Simulation summary

Task: estimate the DFT-PBE result for the (0001) surface of Fe3Co2 (space group R-3m) (4.1 Å film).
Answer: largest spin moment on one atom 2.701 μB

Task: estimate the WC result for the (111) surface of FeSi2 (space group Fm-3m) (15.6 Å film).
Answer: net moment 0.00 μB per atom

Q: What does PBE+D3(BJ) give for an ultrathin sheet of YZrCl2 (space group #160) (1-layer)?
A: The energy of formation is -1.39 eV per atom.

Task: estimate the DFT-PBE result for the point defect B_P^0 in wurtzite BP (simulation box of 36 atoms) (remark: doubtful).
Answer: net spin moment of the cell 0.172 μB and largest spin moment on one atom 0.007 μB

Q: What does DFT-PBEsol give for La2AuCuAl6 (space group #99)?
A: The calculated band gap is 0.00 eV.

Q: What does PBE+D3 give for the point defect Li_i^0 in beta-Si3N4 (space group #176) (42-atom supercell, Si-rich conditions) (remark: doubtful: it includes the strain energy of another functional's geometry)?
A: The defect formation energy is 2.04 eV.

Q: What does HSE06@PBE give for Ge3STe2 (space group #8)?
A: The calculated band gap is 0.74 eV.

Q: What does PBE+D3(BJ) give for the point defect Pb_In (site 2 of 2) in gamma-InSe (1/14 substitution)?
A: The lattice constant a is 4.062 Å, the lattice constant c is 24.94 Å, the mean distance from the doped site to its 4 nearest neighbours is 2.881 Å and the change in volume per atom is 1.347 %.

Q: What does DFT-r2SCAN give for the point defect Sc_Ti in FeB-type TiB (1/16 substitution)?
A: The density of states within about 0.4 eV of the Fermi level is 0.503 states/eV per atom.

Q: What does DFT-HSE06 give for SnSi2Ge (space group R3m)?
A: The calculated band gap is 0.36 eV.

Task: estimate the MACE-MPA-0 (machine-learned potential) result for the point defect Pb_Ge in Ca4GeN4 (space group #14) (1/4 substitution).
Answer: substitution energy 3.22 eV

Q: What does PBE+D3(BJ) give for the point defect Li_i^0 in Hf3S2Se3Te (space group #156) (simulation box of 36 atoms)?
A: The largest shift of a host atom is 0.201 Å.

Task: estimate the revTPSS result for ordered Cd0.75Zn0.25Se0.25S0.75 (space group #25) (remark: doubtful: it includes the strain energy of another functional's geometry).
Answer: energy of formation -0.58 eV per atom

Task: estimate the HSE06@PBE result for In2AlAs3 (space group Imm2).
Answer: calculated smallest direct gap 1.072 eV

Q: What does DFT-PBEsol give for the point defect V_Se^0 (next to 1 Hf and 2 Zr) in a sheet of Hf2ZrS3Se3 (27-atom cell, chemical potentials of the pure elements)?
A: The defect formation energy is 2.88 eV.

Task: estimate the DFT-r2SCAN result for NbSiC2 (space group #186).
Answer: density of states within about 0.4 eV of the Fermi level 0.368 states/eV per atom

Task: estimate the DFT-PBEsol result for the (100) surface plane of In2GaP3 (space group #44) (8.1-Å-thick slab).
Answer: mean distance to the nearest neighbour 2.405 Å, distance between the film's outermost nuclei 6.591 Å and shortest distance between two atoms 2.320 Å

Q: What does AM05 give for the (11-20) surface plane of Ba2N (space group #166) (3.9-Å-thick slab) (remark: doubtful: it includes the strain energy of another functional's geometry)?
A: The surface energy is 0.38 J/m².

Task: estimate the DFT-PBEsol result for Mn2AlB2 MAB phase.
Answer: density of states within about 0.2 eV of the Fermi level 0.533 states/eV per atom, spin polarisation near the Fermi level 21.84 % and largest spin moment on one atom 0.350 μB
When it is measured, the ordered moment is 0.71 μB (for Mn, 1.6 K, neutron powder diffraction).

Q: What does HSE06@PBE give for an ultrathin sheet of WS2 (space group #194) (2-layer-thick film)?
A: The calculated band gap is 1.88 eV.
In the lab, WS2 (2H monolayer, P63/mmc) shows an optical gap of 2.02 eV (monolayer, film, 80 K, photoluminescence).

Task: estimate the DFT-r2SCAN result for Ga3Al3N5P (space group #156).
Answer: lattice constant a 3.248 Å and lattice constant c 16.08 Å

Q: What does DFT-PBEsol give for the (010) surface of BaNi2As2 (space group C2/m) (8.4 Å film)?
A: The density of states within about 0.2 eV of the Fermi level is 0.720 states/eV per atom.

Q: What does DFT-PBEsol give for the point defect Bi_Zn in ordered Mg0.6Zn0.4O (space group #166) (1/14 substitution)?
A: The substitution energy is 4.06 eV.

Task: estimate the DFT-HSE06 result for the (001) surface plane of CaCl2-type CaBr2 (8.6-Å-thick slab).
Answer: calculated smallest direct gap 5.692 eV

Q: What does DFT-PBE give for a film, in (001) orientation, of Fe2NiO3 (thickness ≈ 13 Å, Cr substituted for the outermost Fe)?
A: The largest spin moment on one atom is 3.461 μB.

Task: estimate the DFT-PBEsol result for the point defect La_Ba in ordered Ba0.5Sr0.5Si2 (space group #10) (1/4 substitution).
Answer: density of states within about 0.4 eV of the Fermi level 0.333 states/eV per atom

Q: What does DFT-r2SCAN give for the (111) surface plane of Au3Cu (space group #221) (6.9-Å-thick slab) (remark: doubtful)?
A: The density of states within about 0.2 eV of the Fermi level is 0.421 states/eV per atom.

Task: estimate the RPBE result for the (0001) surface of InCu3O2 (space group R-3m) (13.0 Å film).
Answer: electron affinity 3.78 eV

Task: estimate the DFT-PBEsol result for the (11-20) surface of FeMnSSe (space group R3m) (3.5 Å film).
Answer: work function 4.82 eV

Q: What does MACE-MPA-0 (machine-learned potential) give for the point defect V_Al^0 in GaAlO3 (space group #161) (40-atom cell, chemical potentials of the pure elements)?
A: The defect formation energy is 12.01 eV.

Task: estimate the HSE06+D3(BJ)-ATM result for the point defect Y_i^0 in thortveitite-type Y2Si2O7 (simulation box of 33 atoms).
Answer: calculated widest gap near the Fermi level 4.801 eV, calculated gap between filled and empty levels 0.590 eV, net spin moment of the cell 1 μB and largest spin moment on one atom 0.070 μB

Task: estimate the optB88-vdW result for Ge5SSe2Te2 (space group Cm).
Answer: hole mass (harmonic mean over directions) 0.085 m_e